At the r2SCAN+rVV10 level, aluminium orthophosphate (AlPO₄) in #9 shows a formation energy of -2.87 eV per atom. Experimentally, AlPO4 (P3221) has a formation enthalpy of -1734 kJ/mol (298.15 K, HF solution calorimetry of Juza et al.).
At the r2SCAN meta-GGA level, antifluorite potassium chlorostannate shows an electronic contribution to the dielectric constant from r2SCAN of 2.83.
At the r2SCAN meta-GGA level, Cd₂BaAs₂ in #164 shows an average volume per atom of 27.7 Å³/atom.
According to DD-r2SCANH with spin-orbit coupling, actinium(III) bromide (AcBr₃) in #176 has an energy by which the lowest direct gap exceeds the band gap with the DD-r2SCANH functional of 0.00 eV.
At the r2SCAN+rVV10 level, GaSeCl in #58 shows an averaged effective mass of the heavier carrier type (electron or hole) of 2.26 mₑ and an average effective mass m* of the heavier charge carrier relative to that of the lighter one of 7.01.
According to r2SCAN meta-GGA, dimagnesium titanate (Mg₂TiO₄) in #65 has a static dielectric constant ε_0 of 46.3. Measurements on Mg2TiO4 (Fd-3m) find a static permittivity of 14.4 (ceramic, microwave frequency).
According to r2SCAN+rVV10, CaSb₂Te₄ in #166 (remark: without LO-TO splitting) has a top zone-centre optical mode of 206 cm⁻¹.
At the r2SCAN meta-GGA level, Pd₃Ba₄Si₂P₃ in #146 shows a signed spin polarisation of the current (majority +, minority −) of 0.0 %, a lowest plasma frequency ω_p along any direction of 1.12 eV, a maximum plasma frequency over all directions of 1.88 eV, a ρ × λ of 55.2 10⁻¹⁶ Ω m², a resistivity × electron MFP, best axis of 43.4 10⁻¹⁶ Ω m² and a ρ × λ (worst-case axis) of 121.1 10⁻¹⁶ Ω m².
At the rev-vdW-DF2 level, palladium(II) oxide chloride (Pd₂OCl₂) in #141 shows an average volume per atom of 20.0 Å³/atom.
At the GGA-PBEsol level, Ga₅Pt₃As in #119 shows a mass per unit volume of 10.59 g/cm³ and a density of states at the Fermi energy of 0.33 per eV per atom.
At the r2SCAN+rVV10 with independent particles and HSE06's gap, at long wavelengths level, dipotassium disulfide (K₂S₂) in #189 shows a Δn(ω→0) in the IPA of 0.258 and a long-wavelength refractive index (IPA) of 1.79.
At the r2SCAN+rVV10 level, CrAgLiO₄ in #148 (treated as non-magnetic) shows a theoretical minimum direct band gap of 1.96 eV.
At the GGA-PBEsol level, Ir₁₅Mo₃Li₂ in #166 shows a mass per unit volume of 19.00 g/cm³ and a density of states at the Fermi energy of 0.73 per eV per atom.
At the r2SCAN+rVV10 level, Cu₄TlTe₄ in #12 shows a mass per unit volume of 6.95 g/cm³, an energy relative to competing phases of 15 meV atom⁻¹, a cohesive energy of 3.33 eV per atom and a density of states at the Fermi energy of 0.34 per eV per atom.
According to a fit to the RPA's screening (on r2SCAN's bands), ordered Sr₁.₅Ca₁.₅PCl₃ in #199 has an inverse screening length of 1.20 Å⁻¹.
According to HSE06 hybrid DFT, Mg₄SbBr₅ in #12 has a theoretical minimum direct band gap of 1.25 eV.
At the r2SCAN+rVV10 level, ZnGe₂Se₃ in #156 shows an energy relative to competing phases of 87 meV atom⁻¹.
According to r2SCAN meta-GGA, NaNbO₄H₂ in #30 has a mass per unit volume of 3.66 g/cm³ and a cohesive energy of 4.99 eV per atom.
At the HSE06+D3 level, CuYOSe in #129 shows an average volume per atom of 15.6 Å³/atom.
At the r2SCAN+rVV10 level, PTeO₄F in #46 shows a formation energy of -1.92 eV per atom.
At the r2SCAN meta-GGA level, TlKC₄ in #164 shows a mass per unit volume of 4.23 g/cm³, an energy relative to competing phases of -11 meV atom⁻¹ and a density of states at the Fermi energy of 0.21 per eV per atom.
At the r2SCAN meta-GGA level, Mo₂BH in #63 shows an average volume per atom of 9.6 Å³/atom.
According to phonons alone in r2SCAN, at 300 K, Sc₂B₂S in #166 has a mean free path of conduction electrons at room temperature with the r2SCAN meta-GGA of 10.9 nm.
At the r2SCAN+rVV10 level, PtTe in R-3m shows a formation energy of -0.37 eV per atom.